Simulation summary

* Cu (Fm$\bar{3}$m): EAM (force field) v$_L$ (polycrystal) 4.752 km s⁻¹, transverse sound velocity v$_t$ of the polycrystalline aggregate 2.316 km s⁻¹, Debye temperature Θ$_D$ from the average sound velocity 340.2 K [observed: longitudinal speed of sound 4660 m/s (sheet, grade M-1, acoustic wave velocities), transverse speed of sound 2.325 km/s (293 K), Debye temperature 343 K (low-temperature value)]
* Au$_3$Pd (Pm$\bar{3}$m), on the lattice of Au3Cu: PET-OMAD-S (machine-learned potential) v$_L$ (polycrystal) 3.800 km s⁻¹, transverse sound velocity v$_t$ of the polycrystalline aggregate 1.515 km s⁻¹, Debye temperature Θ$_D$ from the average sound velocity 204.4 K
* Ca$_2$MoNiO$_6$ (Fm$\bar{3}$m): PET-OMat-S (machine-learned potential) v$_L$ (polycrystal) 7.056 km s⁻¹, transverse sound velocity v$_t$ of the polycrystalline aggregate 3.768 km s⁻¹, Debye temperature Θ$_D$ from the average sound velocity 547.8 K
* L12-ordered Au$_3$Cu: EAM (force field) v$_L$ (polycrystal) 3.466 km s⁻¹, transverse sound velocity v$_t$ of the polycrystalline aggregate 1.478 km s⁻¹, Debye temperature Θ$_D$ from the average sound velocity 198.6 K
* S$_3$W (Pm$\bar{3}$m): PET-MAD-S 1.6 (machine-learned potential) v$_L$ (polycrystal) 5.971 km s⁻¹, transverse sound velocity v$_t$ of the polycrystalline aggregate 2.660 km s⁻¹, Debye temperature Θ$_D$ from the average sound velocity 304.2 K
* zincblende HgSe (F$\bar{4}$3m): DFT (PBEsol) v$_L$ (polycrystal) 2.974 km s⁻¹, transverse sound velocity v$_t$ of the polycrystalline aggregate 1.344 km s⁻¹, Debye temperature Θ$_D$ from the average sound velocity 146.9 K [observed: Debye temperature 151 K]
* LiMg (P4/mmm): r2SCAN meta-GGA v$_L$ (polycrystal) 6.254 km s⁻¹, transverse sound velocity v$_t$ of the polycrystalline aggregate 3.728 km s⁻¹, Debye temperature Θ$_D$ from the average sound velocity 450.0 K
* FeO$_6$Sr$_2$Ti (Fm$\bar{3}$m): MACE-MPA-0 (machine-learned potential) v$_L$ (polycrystal) 6.580 km s⁻¹, transverse sound velocity v$_t$ of the polycrystalline aggregate 3.634 km s⁻¹, Debye temperature Θ$_D$ from the average sound velocity 520.8 K
* HfO$_6$Pb$_2$Ti (Fm$\bar{3}$m): SevenNet-0 (machine-learned potential) v$_L$ (polycrystal) 5.194 km s⁻¹, transverse sound velocity v$_t$ of the polycrystalline aggregate 2.517 km s⁻¹, Debye temperature Θ$_D$ from the average sound velocity 354.6 K
* NaCl-type SeSn: SCAN v$_L$ (polycrystal) 3.989 km s⁻¹, transverse sound velocity v$_t$ of the polycrystalline aggregate 2.300 km s⁻¹, Debye temperature Θ$_D$ from the average sound velocity 253.4 K [observed: SeSn (Pnma): transverse speed of sound 1250 m/s, or 1.25 km/s (ultrasonic pulse echo), Debye temperature 189 K (polycrystal, calorimetric, T^3 term of the low-temperature heat capacity); SeSn (α, Pnma): longitudinal speed of sound 2717 m/s]
* AlMoNi$_2$ (Fm$\bar{3}$m): EAM (force field) v$_L$ (polycrystal) 5.014 km s⁻¹, transverse sound velocity v$_t$ of the polycrystalline aggregate 2.395 km s⁻¹, Debye temperature Θ$_D$ from the average sound velocity 334.3 K
* cubic perovskite BaO$_3$Ti, started as Pm-3m: rigid-ion Morse (force field) v$_L$ (polycrystal) 6.808 km s⁻¹, transverse sound velocity v$_t$ of the polycrystalline aggregate 3.812 km s⁻¹, Debye temperature Θ$_D$ from the average sound velocity 539.7 K [observed: BaO3Ti (P4mm): longitudinal speed of sound 5.47 km/s (thickness mode of piezoelectric plate), transverse speed of sound 3.16 km/s (298 K, poled ceramic, constant D)]
* Co$_4$MoTa (F$\bar{4}$3m): PET-OMat-S (machine-learned potential) v$_L$ (polycrystal) 5.664 km s⁻¹, transverse sound velocity v$_t$ of the polycrystalline aggregate 3.183 km s⁻¹, Debye temperature Θ$_D$ from the average sound velocity 456.9 K
* Cd$_3$GaN (Pm$\bar{3}$m): PET-OMAD-S (machine-learned potential) v$_L$ (polycrystal) 3.537 km s⁻¹, transverse sound velocity v$_t$ of the polycrystalline aggregate 1.415 km s⁻¹, Debye temperature Θ$_D$ from the average sound velocity 179.8 K
* wurtzite AsGa: PBE+D4 v$_L$ (polycrystal) 4.884 km s⁻¹, transverse sound velocity v$_t$ of the polycrystalline aggregate 2.825 km s⁻¹, Debye temperature Θ$_D$ from the average sound velocity 329.7 K [observed: AsGa (F-43m): longitudinal speed of sound 5.09 km/s (298 K), transverse speed of sound 3.35 km/s (300 K); AsGa (zincblende, F-43m): Debye temperature 355 K]
* AlCr$_4$LiS$_8$ (F$\bar{4}$3m): MACE-MPA-0 (machine-learned potential) v$_L$ (polycrystal) 6.239 km s⁻¹, transverse sound velocity v$_t$ of the polycrystalline aggregate 3.193 km s⁻¹, Debye temperature Θ$_D$ from the average sound velocity 405.5 K
* BiNiSc (F$\bar{4}$3m), on the lattice of YNiBi: MACE-MPA-0 (machine-learned potential) v$_L$ (polycrystal) 3.804 km s⁻¹, transverse sound velocity v$_t$ of the polycrystalline aggregate 2.275 km s⁻¹, Debye temperature Θ$_D$ from the average sound velocity 263.9 K
* L12 Ir$_3$Ta: PET-OMAD-S (machine-learned potential) v$_L$ (polycrystal) 5.269 km s⁻¹, transverse sound velocity v$_t$ of the polycrystalline aggregate 3.091 km s⁻¹, Debye temperature Θ$_D$ from the average sound velocity 417.1 K
* γ-CuBr (F-43m): MACE-MPA-0 (machine-learned potential) v$_L$ (polycrystal) 3.294 km s⁻¹, transverse sound velocity v$_t$ of the polycrystalline aggregate 1.540 km s⁻¹, Debye temperature Θ$_D$ from the average sound velocity 179.6 K [observed: longitudinal speed of sound 3.33 km/s (single crystal, low temperature, resonant Brillouin scattering), Debye temperature 163 K (from elastic constants, from the elastic constants measured by Hanson et al.)]
* AlCa$_3$ (Fm$\bar{3}$m): PET-MAD-S 1.6 (machine-learned potential) v$_L$ (polycrystal) 4.936 km s⁻¹, transverse sound velocity v$_t$ of the polycrystalline aggregate 2.696 km s⁻¹, Debye temperature Θ$_D$ from the average sound velocity 284.5 K
* face-centered cubic Au: SevenNet-l3i5 (machine-learned potential) v$_L$ (polycrystal) 2.905 km s⁻¹, transverse sound velocity v$_t$ of the polycrystalline aggregate 0.739 km s⁻¹, Debye temperature Θ$_D$ from the average sound velocity 95.61 K [observed: longitudinal speed of sound 3.24 km/s (approximate), transverse speed of sound 1200 m/s (293 K, hard drawn), Debye temperature 164 K (calorimetric, low temperature)]
* antifluorite Mg$_2$Pb: SevenNet-0 (machine-learned potential) v$_L$ (polycrystal) 3.142 km s⁻¹, transverse sound velocity v$_t$ of the polycrystalline aggregate 1.631 km s⁻¹, Debye temperature Θ$_D$ from the average sound velocity 179.7 K [observed: Debye temperature 275 K (from elastic constants, from measured elastic constants)]
* cubic Laves phase Al$_2$La: DFT (PBEsol) v$_L$ (polycrystal) 5.271 km s⁻¹, transverse sound velocity v$_t$ of the polycrystalline aggregate 3.142 km s⁻¹, Debye temperature Θ$_D$ from the average sound velocity 370.6 K [observed: Debye temperature 331 K (calorimetric)]
* antiperovskite CMgNi$_3$: MACE-MPA-0 (machine-learned potential) v$_L$ (polycrystal) 6.375 km s⁻¹, transverse sound velocity v$_t$ of the polycrystalline aggregate 3.290 km s⁻¹, Debye temperature Θ$_D$ from the average sound velocity 492.0 K [observed: Debye temperature 280 K (cubic anti-perovskite)]